With r²SCAN, we obtain for NaNb3Bi2 (P4/mmm) a formation energy of -0.17 eV per atom.
With HSE, we obtain for tetragonal GeSiS4 (I-4, No. 82) a calculated lowest direct bandgap of 3.81 eV and a calculated band gap including spin-orbit coupling of 3.57 eV.
With r2SCAN+D4, we obtain for the (0001) surface of trigonal Ti15S28 (P312, No. 149) a vacuum work function of 5.65 eV.
Calculations on rhombohedral CuTe (copper monotelluride) (R-3m, No. 166) with RPBE (remark: on (0 1 −1 11)) yield an E_pzc from RPBE of 0.31 V and an EDL capacitance calculated with the RPBE functional of 15.5 μF/cm².
With r²SCAN, we obtain for Os3As2S4 (P21) a formation energy of -0.40 eV per atom.
Calculations on triclinic LiCa2Mg2AlN4 (P-1, No. 2) with r²SCAN yield a calculated band-gap energy of 3.16 eV.
Calculations on orthorhombic RbK3Lu3HfO7N (Pmc21, No. 26) with HSE yield a calculated lowest direct bandgap of 4.19 eV.
Calculations on the (001) surface of monoclinic HgCd(SH)SCl (P21/m, No. 11) with HSE06, as a correction to r2SCAN+rVV10 yield an IP (HSE06, most stable facet) of 6.28 eV and a HSE06 electron affinity of 4.06 eV.
Calculations on monoclinic SrCu7W8O32 (C2, No. 5) with r2SCAN+U yield a formation energy of -1.83 eV per atom.
With r2SCAN+rVV10, we obtain for Y2C3 (I-43d) a theoretical density of 5.11 g cm⁻³, an energy relative to the most stable decomposition products of 60 meV atom⁻¹, a cohesive energy Ec of 6.79 eV per atom and a Fermi-level density of states of 0.25 per eV per atom. In the lab, it shows a density of 5.09 g/cm³ (Pu2C3 type, X-ray density; prepared at 70 kbar, 1300 C, X-ray diffraction).
Calculations on trigonal TiV2Tc2Co (P-3m1, No. 164) with r²SCAN yield a maximum local moment m_max of 1.46 μB, a saturation magnetic polarisation Js of 0.20 T, a modulus of the electron spin polarization P(EF) of 38 % and an energy change from FM to the most stable non-FM ordering of 14 meV per magnetic atom.
With r²SCAN, we obtain for monoclinic CdZnP4 (Pc, No. 7) a formation energy of -0.25 eV per atom.
Calculations on rhombohedral GaAlTe2 (R3m, No. 160) with r2SCAN+rVV10 yield an average volume per atom of 30.7 Å^3/atom.
With r2SCAN+rVV10, we obtain for rhombohedral NaInS2 (R-3m, No. 166) a B0 of 56 GPa.
Calculations on orthorhombic YGe (Pnma, No. 62) with r²SCAN yield a theoretical density of 5.90 g cm⁻³, an energy relative to the most stable decomposition products of -36 meV atom⁻¹, a cohesive energy Ec of 4.98 eV per atom and a Fermi-level density of states of 0.40 per eV per atom.
With r²SCAN, we obtain for Co2IrPd7 (P4/mmm) an energy change from FM to the most stable non-FM ordering of 16 meV per magnetic atom.
With r²SCAN, we obtain for cubic Ta2Co3Ir3 (Im-3m, No. 229) an average volume per atom of 13.6 Å^3/atom.
Calculations on rhombohedral Sr2NCl (strontium nitride chloride) (R-3m, No. 166) with r2SCAN+rVV10 yield a magnetization M of 0.00 Bohr magnetons per atom.
With r²SCAN, we obtain for cubic Y2Pd6B (Fm-3m, No. 225) a theoretical density of 9.43 g cm⁻³, an energy relative to the most stable decomposition products of 5 meV atom⁻¹, a cohesive energy Ec of 5.18 eV per atom and a Fermi-level density of states of 1.07 per eV per atom.
With r2SCAN+rVV10, we obtain for the (001) surface of monoclinic Ba4MnCu4Al (P21/m, No. 11) a γ_surf of 0.35 J/m2.
With r2SCAN+rVV10, we obtain for orthorhombic Al2SnS4 (Fddd, No. 70) an elongation of the equilibrium crystal shape of 1.24, a flatness of the equilibrium crystal habit of 1.78, a fractional area of the dominant set of symmetry-equivalent faces on the Wulff polyhedron of 29 %, an area-averaged γ of the equilibrium crystal shape (ECS) of 0.45 J/m2, a formation energy E_f of 5 nm NPs of -0.946 eV per atom and a sphericity (Wulff construction) of 0.88.
With HSE, we obtain for triclinic PbIn15O24 (P1, No. 1) (no spin) an average volume per atom of 13.2 Å^3/atom.
Calculations on MgCd2O3 (C2/m) with r²SCAN yield an average volume per atom of 11.8 Å^3/atom.
With r2SCAN+U, we obtain for the (110) surface of spessartine (Mn3Al2Si3O12) a γ_surf of 1.95 J/m2.
Calculations on monoclinic Sm2AlCrO6 (P21/c, No. 14) with r2SCAN+U yield an average volume per atom of 10.9 Å^3/atom.
Calculations on La7Al8ThO24 (R32) with r²SCAN yield a theoretical density of 6.89 g cm⁻³, an energy relative to the most stable decomposition products of 41 meV atom⁻¹, a cohesive energy Ec of 6.84 eV per atom and a Fermi-level density of states of 0.11 per eV per atom.
Calculations on OsPt2Sb2As2Te2 (P21) with HSE yield a calculated band-gap energy of 0.26 eV.
With r²SCAN, we obtain for monoclinic Cr2Ti2N5 (C2/m, No. 12) an average volume per atom of 9.8 Å^3/atom.
Calculations on monoclinic NaCaGd3Bi2Te2O13 (C2/m, No. 12) with r²SCAN yield a theoretical density of 5.96 g cm⁻³, an energy relative to the most stable decomposition products of 86 meV atom⁻¹ and a cohesive energy Ec of 5.08 eV per atom.
With r²SCAN, we obtain for trigonal Fe2Pt3Al (P-3m1, No. 164) an average volume per atom of 14.2 Å^3/atom.
Calculations on chalcopyrite zinc germanium phosphide with HSE yield a calculated lowest direct bandgap of 2.06 eV, a calculated band gap including spin-orbit coupling of 1.92 eV, a theoretical density of 4.13 g cm⁻³ and an energy relative to the most stable decomposition products of -36 meV atom⁻¹. In the lab, it shows a smallest direct gap of 2.34 eV (300 K, reflectance spectra), a band gap of 2.05 eV (experimental pseudodirect gap quoted from Landolt-Börnstein) and a density of 4.12 g/cm³ (single crystal).
With r2SCAN+rVV10, we obtain for orthorhombic LiMgGaO3 (Cmc21, No. 36) a magnetization M of 0.00 Bohr magnetons per atom.